{"formula": "WMo3S7Se", "sg": "P3m1", "xc": "PBE+D3(BJ)", "cell parameter a [Å]": 3.164, "cell length c [Å]": 24.32}
{"formula": "BaSnO3", "sg": "Cmmm", "case": "at a (110) biaxial strain of -1.2%", "xc": "PBE", "theoretical largest energy gap near the Fermi level [eV]": 0.622, "theoretical E_LUMO − E_HOMO [eV]": 0.622, "measured": "BaSnO3 (cubic): band gap = 2.95 eV (single crystal, indirect, undoped, optical absorption)"}
{"formula": "CrMnTe2", "sg": "P-3m1", "case": "(11-20) slab, 6.3 Å thick film", "xc": "PBE", "work function [eV]": 4.31}
{"formula": "BiSbTe3", "sg": "P21/m", "case": "2D sheet, thickness of 2 layers", "xc": "PBE+D4", "ionization energy [eV]": 4.80}
{"formula": "InBi", "sg": "P4/nmm", "xc": "PBEsol", "mean atomic volume [Å³ per atom]": 29.3, "measured": "volume = 29.88 Å³/atom (diffraction)"}
{"formula": "La2YLuO6", "sg": "P3m1", "case": "(11-20) slab, 3.8 Å thick film", "xc": "WC", "conduction band minimum below the vacuum level [eV]": 1.02}
{"formula": "In2GaAsSb2", "sg": "P3m1", "case": "Si-for-Sb substitution (Si(Sb)) (next to 1 Ga and 3 In), substituted fraction x = 1/12", "xc": "PBEsol", "remark": "doubtful", "ΔE_sub [eV]": 0.67}
{"formula": "ordered Ga1.5Al0.5O3", "sg": "Cm", "xc": "PBE", "theoretical largest energy gap near the Fermi level [eV]": 2.744, "theoretical E_LUMO − E_HOMO [eV]": 2.744, "measured": "Ga1.5Al0.5O3 (alloy, monoclinic beta, C2/m): band gap = 5.15 eV (film, XPS energy loss onset)"}
{"formula": "HfSSe", "sg": "P3m1", "xc": "PBE+D3(BJ)", "cell parameter a [Å]": 3.662, "cell length c [Å]": 5.933, "density ρ [g/cm3]": 6.977, "mean nearest-neighbor separation [Å]": 2.583, "average spacing between neighboring layers [Å]": 5.933}
{"formula": "GeSiO4", "sg": "P21212", "case": "(010) surface, 4.7 Å film", "xc": "HSE06", "conduction band minimum below the vacuum level [eV]": 3.61}
{"formula": "In3Ga2P3As2", "sg": "R3m", "case": "(11-20) surface, 8.2 Å film", "xc": "PBEsol", "surface energy σ [J m-2]": 0.62}
{"formula": "rocksalt SrO", "case": "(1 1 0) slab, 5.4 Å thick film", "xc": "r2SCAN", "remark": "doubtful: it includes the strain energy of another functional's geometry", "surface energy σ [J m-2]": 1.48}